## InNi4Sc (space group #65)
GGA-PBEsol results
remark: without LO-TO splitting
highest zone-center phonon frequency: 354 cm⁻¹

## As2BaCuSr (space group #36), +3% shear, axes [001] and [010]
PET-MAD-S 1.6 (machine-learned potential) results
remark: doubtful: it relaxed to a cell whose proportions differ from the given one's by over 8%; without LO-TO splitting
highest zone-center phonon frequency: 218 cm⁻¹

## Cs2Ag2SeTe (space group P-6m2)
GGA-PBEsol results
remark: without LO-TO splitting
highest zone-center phonon frequency: 162 cm⁻¹

## SrMgAl4 (space group P6/mmm), -1% uniaxial strain along [11-20]
HSE results
remark: without LO-TO splitting
highest zone-center phonon frequency: 346 cm⁻¹

## C4HfSn2Ti (space group #156), under biaxial strain of -1% in the (11-20) plane
r²SCAN results
remark: without LO-TO splitting
highest zone-center phonon frequency: 749 cm⁻¹

## Ta2W3Zr (space group #123)
GGA-PBEsol results
remark: without LO-TO splitting
highest zone-center phonon frequency: 210 cm⁻¹

## CrB-type SiY, -0.8% axial strain in the [100] direction
PET-OMat-S (machine-learned potential) results
remark: without LO-TO splitting
highest zone-center phonon frequency: 332 cm⁻¹

## TaVGa (space group Imma), -1% biaxial strain in the (100) plane
HSE results
remark: without LO-TO splitting
highest zone-center phonon frequency: 418 cm⁻¹

## FeGe3La (space group #107), biaxially strained by -2.25% in the (001) plane, cell otherwise fixed
GGA-PBEsol results
remark: without LO-TO splitting
highest zone-center phonon frequency: 330 cm⁻¹

## SbTiZr2 (space group #123)
GGA-PBEsol results
remark: without LO-TO splitting
highest zone-center phonon frequency: 228 cm⁻¹

## Be2CdS2Se (space group #44)
r²SCAN results
remark: without LO-TO splitting
highest zone-center phonon frequency: 559 cm⁻¹

## InSnSr (space group #186)
PET-OMat-S (machine-learned potential) results
remark: without LO-TO splitting
highest zone-center phonon frequency: 139 cm⁻¹

## PdTa8 (space group #139), pressure: 3 GPa
SevenNet-l3i5 (machine-learned potential) results
remark: without LO-TO splitting
highest zone-center phonon frequency: 160 cm⁻¹

## cubic spinel Ge3N4, -1.5% axial strain in the [111] direction
r²SCAN results
remark: without LO-TO splitting
highest zone-center phonon frequency: 869 cm⁻¹
experiment: unstrained Ge3N4 (Fd-3m): highest zone-centre phonon = 856 cm⁻¹ (powder, Raman spectroscopy)

## ZrNi2P2 (space group I4/mmm), -0.5% biaxial strain in the (100) plane
CHGNet 0.3.0 (machine-learned potential) results
remark: without LO-TO splitting
highest zone-center phonon frequency: 324 cm⁻¹

## CGaY3 (space group #221)
PET-OMat-S (machine-learned potential) results
remark: without LO-TO splitting
highest zone-center phonon frequency: 334 cm⁻¹